DFT results

compound; symmetry; case; theory; remark; result; experiment
tetragonal TaNbTe; No. 99; -; HSE06+D3(BJ); -; "elastic stiffness c33 120.2 GPa; elastic stiffness c44 31.81 GPa; Hill-averaged Poisson ratio 0.294"; -
tetragonal Ti₄CrMoNi₂; No. 123; -; DFT (PBEsol); -; "elastic stiffness c33 284.7 GPa; elastic stiffness c44 53.87 GPa; Hill-averaged Poisson ratio 0.347; longitudinal sound velocity v_l (polycrystalline) 6.107 km/s; v_t (polycrystal) 2.957 km/s; Debye temperature Θ_D from the average sound velocity 413.0 K"; -
Cs2KHfOF5; I4mm; -; DFT (PBEsol); -; "elastic stiffness c33 65.85 GPa; elastic stiffness c44 14.55 GPa; Hill-averaged Poisson ratio 0.285; longitudinal sound velocity v_l (polycrystalline) 3.418 km/s; v_t (polycrystal) 1.874 km/s; Debye temperature Θ_D from the average sound velocity 230.8 K"; -
rhombohedral LiIrSi₂O₆; No. 146; -; r2SCAN meta-GGA; -; "elastic stiffness c33 374.2 GPa; elastic stiffness c44 84.98 GPa; Hill-averaged Poisson ratio 0.312; longitudinal sound velocity v_l (polycrystalline) 7.212 km/s; v_t (polycrystal) 3.767 km/s; Debye temperature Θ_D from the average sound velocity 613.3 K"; -
hexagonal TiVInC; No. 186; -; HSE06 hybrid DFT; -; "elastic stiffness c33 285.5 GPa; elastic stiffness c44 103.2 GPa; Hill-averaged Poisson ratio 0.197; longitudinal sound velocity v_l (polycrystalline) 6.666 km/s; v_t (polycrystal) 4.094 km/s; Debye temperature Θ_D from the average sound velocity 558.8 K"; -
W3Si2; P4/mbm; -; DFT (PBEsol); -; "elastic stiffness c33 335.2 GPa; elastic stiffness c44 166.1 GPa; Hill-averaged Poisson ratio 0.352; longitudinal sound velocity v_l (polycrystalline) 5.196 km/s; v_t (polycrystal) 2.483 km/s; Debye temperature Θ_D from the average sound velocity 343.4 K"; -
rhombohedral PbSnO₃ (lead metastannate); No. 148; -; r2SCAN meta-GGA; -; "elastic stiffness c33 14.86 GPa; elastic stiffness c44 14.22 GPa; Hill-averaged Poisson ratio 0.237; longitudinal sound velocity v_l (polycrystalline) 3.039 km/s; v_t (polycrystal) 1.784 km/s; Debye temperature Θ_D from the average sound velocity 228.2 K"; -
B8 barium oxide; -; -; HSE06 hybrid DFT; -; "elastic stiffness c33 173.6 GPa; elastic stiffness c44 22.05 GPa; Hill-averaged Poisson ratio 0.321; longitudinal sound velocity v_l (polycrystalline) 4.244 km/s; v_t (polycrystal) 2.181 km/s; Debye temperature Θ_D from the average sound velocity 266.1 K"; BaO (rock salt, Fm-3m): Poisson's ratio = 0.287 (296 K, adiabatic, Hill average of single-crystal constants, ultrasonic pulse), longitudinal speed of sound = 4.489 km/s (280 K, adiabatic, Hill average of single-crystal constants, ultrasonic pulse), transverse speed of sound = 2.476 km/s (296 K, adiabatic, Hill average of single-crystal constants, ultrasonic pulse), Debye temperature = 296.4 K (280 K, from elastic constants, Hill average of single-crystal constants)
rhombohedral Mo₃Ru₂Cu₃; No. 155; -; HISS; -; "elastic stiffness c33 326.2 GPa; elastic stiffness c44 69.46 GPa; Hill-averaged Poisson ratio 0.338; longitudinal sound velocity v_l (polycrystalline) 5.737 km/s; v_t (polycrystal) 2.841 km/s; Debye temperature Θ_D from the average sound velocity 397.1 K"; -
tetragonal RbMgAs; No. 129; -; HSE06 hybrid DFT; -; "elastic stiffness c33 30.76 GPa; elastic stiffness c44 12.63 GPa; Hill-averaged Poisson ratio 0.213; longitudinal sound velocity v_l (polycrystalline) 3.695 km/s; v_t (polycrystal) 2.231 km/s; Debye temperature Θ_D from the average sound velocity 239.5 K"; -
hexagonal VPtGa; No. 194; -; r2SCAN meta-GGA; "not the ground state; doubtful"; "elastic stiffness c33 297.8 GPa; elastic stiffness c44 29.90 GPa; Hill-averaged Poisson ratio 0.375; longitudinal sound velocity v_l (polycrystalline) 4.755 km/s; v_t (polycrystal) 2.126 km/s; Debye temperature Θ_D from the average sound velocity 294.0 K"; -
ilmenite-type calcium stannate; -; -; r2SCAN meta-GGA; -; "elastic stiffness c33 183.4 GPa; elastic stiffness c44 61.23 GPa; Hill-averaged Poisson ratio 0.305; longitudinal sound velocity v_l (polycrystalline) 6.572 km/s; v_t (polycrystal) 3.479 km/s; Debye temperature Θ_D from the average sound velocity 486.6 K"; "CaSnO3 (orthorhombic, Pnma): longitudinal speed of sound = 6.97 km/s (polycrystal); CaSnO3 (perovskite structure, Pnma): transverse speed of sound = 3.87 km/s (polycrystal)"
CsPdO6Br; P312; on the lattice of CsPdO6I; DFT (PBEsol); -; "elastic stiffness c33 45.81 GPa; elastic stiffness c44 11.45 GPa; Hill-averaged Poisson ratio 0.257; longitudinal sound velocity v_l (polycrystalline) 4.064 km/s; v_t (polycrystal) 2.325 km/s; Debye temperature Θ_D from the average sound velocity 297.0 K"; -
tetragonal CaTeO₄ (calcium tellurate); No. 88; -; r2SCAN meta-GGA; -; "elastic stiffness c33 133.8 GPa; elastic stiffness c44 33.68 GPa; Hill-averaged Poisson ratio 0.294; longitudinal sound velocity v_l (polycrystalline) 5.408 km/s; v_t (polycrystal) 2.920 km/s; Debye temperature Θ_D from the average sound velocity 410.6 K"; -
Ba4In; I4/m; -; r2SCAN meta-GGA; -; "elastic stiffness c33 26.99 GPa; elastic stiffness c44 8.92 GPa; Hill-averaged Poisson ratio 0.260; longitudinal sound velocity v_l (polycrystalline) 2.195 km/s; v_t (polycrystal) 1.251 km/s; Debye temperature Θ_D from the average sound velocity 109.1 K"; -
tetragonal ZnIn₂Se₄ (zinc indium selenide); No. 111; -; DFT-LDA; -; "elastic stiffness c33 64.81 GPa; elastic stiffness c44 32.11 GPa; Hill-averaged Poisson ratio 0.302; longitudinal sound velocity v_l (polycrystalline) 3.671 km/s; v_t (polycrystal) 1.956 km/s; Debye temperature Θ_D from the average sound velocity 220.8 K"; -
Sc2InGaO6; R3; -; DFT (PBEsol); -; "elastic stiffness c33 252.3 GPa; elastic stiffness c44 72.99 GPa; Hill-averaged Poisson ratio 0.325; longitudinal sound velocity v_l (polycrystalline) 7.259 km/s; v_t (polycrystal) 3.699 km/s; Debye temperature Θ_D from the average sound velocity 547.9 K"; -
Ba2PbS3; P-3m1; -; r2SCAN meta-GGA; -; "elastic stiffness c33 72.47 GPa; elastic stiffness c44 36.64 GPa; Hill-averaged Poisson ratio 0.272; longitudinal sound velocity v_l (polycrystalline) 4.022 km/s; v_t (polycrystal) 2.253 km/s; Debye temperature Θ_D from the average sound velocity 237.9 K"; -
trigonal Hf₃ZrN₂Te₂; No. 156; -; DFT (PBEsol); -; "elastic stiffness c33 279.7 GPa; elastic stiffness c44 94.77 GPa; Hill-averaged Poisson ratio 0.268; longitudinal sound velocity v_l (polycrystalline) 4.889 km/s; v_t (polycrystal) 2.752 km/s; Debye temperature Θ_D from the average sound velocity 356.1 K"; -
trigonal Sr₂TeCl₂; No. 164; -; rev-vdW-DF2; -; "elastic stiffness c33 49.52 GPa; elastic stiffness c44 25.50 GPa; Hill-averaged Poisson ratio 0.296; longitudinal sound velocity v_l (polycrystalline) 3.876 km/s; v_t (polycrystal) 2.084 km/s; Debye temperature Θ_D from the average sound velocity 219.1 K"; -
tetragonal Pt₄Pd₄Ga; No. 139; -; DFT (PBEsol); -; "elastic stiffness c33 293.4 GPa; elastic stiffness c44 97.49 GPa; Hill-averaged Poisson ratio 0.372; longitudinal sound velocity v_l (polycrystalline) 4.488 km/s; v_t (polycrystal) 2.028 km/s; Debye temperature Θ_D from the average sound velocity 278.6 K"; -
tetragonal CO₂ (carbon dioxide); No. 136; -; DFT-LDA; -; "elastic stiffness c33 26.75 GPa; elastic stiffness c44 13.77 GPa; Hill-averaged Poisson ratio 0.291"; CO2 (Pa-3): Poisson's ratio = 0.26 (80 K)
tetragonal RbLiHgTe₂; No. 119; in the CsLiHgTe₂ lattice; DFT-LDA; -; "elastic stiffness c33 30.29 GPa; elastic stiffness c44 6.45 GPa; Hill-averaged Poisson ratio 0.286; longitudinal sound velocity v_l (polycrystalline) 2.336 km/s; v_t (polycrystal) 1.278 km/s; Debye temperature Θ_D from the average sound velocity 135.3 K"; -
trigonal Au₄Ga₃Bi₃; No. 156; -; DFT (PBEsol); -; "elastic stiffness c33 96.53 GPa; elastic stiffness c44 10.38 GPa; Hill-averaged Poisson ratio 0.426; longitudinal sound velocity v_l (polycrystalline) 2.870 km/s; v_t (polycrystal) 1.033 km/s; Debye temperature Θ_D from the average sound velocity 122.9 K"; -
rhombohedral ScGaF₆; No. 148; -; r2SCAN meta-GGA; -; "elastic stiffness c33 96.26 GPa; elastic stiffness c44 54.39 GPa; Hill-averaged Poisson ratio -0.008; longitudinal sound velocity v_l (polycrystalline) 4.454 km/s; v_t (polycrystal) 3.162 km/s; Debye temperature Θ_D from the average sound velocity 431.0 K"; -
rhombohedral RbK₄CuAs₂; No. 166; -; r2SCAN meta-GGA; -; "elastic stiffness c33 49.04 GPa; elastic stiffness c44 2.37 GPa; Hill-averaged Poisson ratio 0.341; longitudinal sound velocity v_l (polycrystalline) 3.168 km/s; v_t (polycrystal) 1.557 km/s; Debye temperature Θ_D from the average sound velocity 165.0 K"; -
rhombohedral Ga₄In₃N₇; No. 160; -; DFT (PBEsol); -; "elastic stiffness c33 331.0 GPa; elastic stiffness c44 59.52 GPa; Hill-averaged Poisson ratio 0.301; calculated Vickers hardness (empirical relation) 10.97 GPa; longitudinal sound velocity v_l (polycrystalline) 6.249 km/s; v_t (polycrystal) 3.335 km/s"; -
tetragonal Pb₃Ge₂Sn; No. 119; -; r2SCAN meta-GGA; -; "elastic stiffness c33 54.69 GPa; elastic stiffness c44 21.69 GPa; longitudinal sound velocity v_l (polycrystalline) 2.937 km/s"; -
CsRhS2; R-3m; -; r2SCAN meta-GGA; -; "elastic stiffness c33 102.2 GPa; elastic stiffness c44 35.83 GPa; Hill-averaged Poisson ratio 0.264; longitudinal sound velocity v_l (polycrystalline) 4.686 km/s; v_t (polycrystal) 2.653 km/s; Debye temperature Θ_D from the average sound velocity 311.1 K"; -
tetragonal Cu₇Pb; No. 139; -; HISS; doubtful: it relaxed to a cell whose proportions differ from the given one's by over 8%; "elastic stiffness c33 107.1 GPa; elastic stiffness c44 58.38 GPa; Hill-averaged Poisson ratio 0.417; longitudinal sound velocity v_l (polycrystalline) 3.630 km/s; v_t (polycrystal) 1.373 km/s; Debye temperature Θ_D from the average sound velocity 194.1 K"; -
Ta6Ni7; R-3m; -; DFT (PBEsol); -; "elastic stiffness c33 422.7 GPa; elastic stiffness c44 91.76 GPa; Hill-averaged Poisson ratio 0.301; longitudinal sound velocity v_l (polycrystalline) 5.192 km/s; v_t (polycrystal) 2.768 km/s; Debye temperature Θ_D from the average sound velocity 387.3 K"; -
rhombohedral potassium niobate; No. 160; -; DFT (PBEsol); -; "elastic stiffness c33 239.8 GPa; elastic stiffness c44 36.18 GPa; Hill-averaged Poisson ratio 0.341; longitudinal sound velocity v_l (polycrystalline) 6.534 km/s; v_t (polycrystal) 3.212 km/s; Debye temperature Θ_D from the average sound velocity 458.8 K"; -